optB88-vdW run on Ba2IrZnO6 (Fm-3m, No. 225) (remark: not the ground state; doubtful: the moment doesn't fit the electron count, so bands are partly filled on this k-mesh) finished: largest spin moment on one atom = 1.330 μB
DFT-r2SCAN run on LuH2O2Cl (Pnma, No. 62), P(O) defect (site 1 of 2), 1 in 16 (remark: doubtful: the result may have an error that comes from the set-up or the analysis) finished: largest spin moment on one atom = 0.103 μB
DFT-HSE06 run on half-Heusler GdPdBi, (110)-oriented surface, 4.7 Å film finished: largest spin moment on one atom = 7.060 μB
DFT-r2SCAN run on Rb2VF2Cl4 (C2/m, No. 12), (110)-oriented surface, 16.8 Å film finished: largest spin moment on one atom = 0.800 μB
vdW-DF2 run on PbCl2-type europium(II) chloride finished: largest spin moment on one atom = 6.663 μB
DFT-HSE06 run on Nb2MoCrN4 (Pm, No. 6) finished: largest spin moment on one atom = 2.571 μB
DFT-r2SCAN run on Na2MnP2O7 (P-1) finished: largest spin moment on one atom = 4.404 μB
DFT-HSE06 run on Sr2FeNiO6 (Fm-3m), neutral Ni-on-Fe antisite, 40-atom cell finished: largest spin moment on one atom = 3.324 μB
DFT (LDA) run on Fe3Ga2Ge4 (Cmcm, No. 63) (remark: doubtful: the result may owe much to the strain of another method's geometry) finished: largest spin moment on one atom = 0.527 μB
WC run on Bi2InFeO6 (R3, No. 146) finished: largest spin moment on one atom = 3.935 μB
DFT-r2SCAN run on RbVBr3 (P63/mmc, No. 194) finished: largest spin moment on one atom = 2.659 μB [observed: ordered moment = 1.53 μB (for V, neutron diffraction)]
DFT-PBEsol run on Mg2Sc2MnS6 (C2/m, No. 12), (110)-oriented surface, 5.2 Å film finished: largest spin moment on one atom = 4.241 μB
DFT-r2SCAN run on holmium orthovanadate (HoVO4) (I41/a, No. 88) finished: largest spin moment on one atom = 3.937 μB
DFT-r2SCAN run on LiMnIrO6 (P312, No. 149), (11-20)-oriented surface, 7.5 Å film (remark: doubtful) finished: largest spin moment on one atom = 2.541 μB
DFT-r2SCAN run on orthorhombic potassium manganese fluoride (Pnma, No. 62) (remark: not the ground state) finished: largest spin moment on one atom = 4.428 μB [observed: ordered moment = 4.8 μB (for Mn, give or take 0.2, at 10 K, by neutron diffraction, on a powder)]
DFT (LDA) run on Ca4IrO6 (R-3c, No. 167) finished: largest spin moment on one atom = 0.534 μB [observed: ordered moment = 0.42 μB (for Ir, 4 K, neutron powder diffraction)]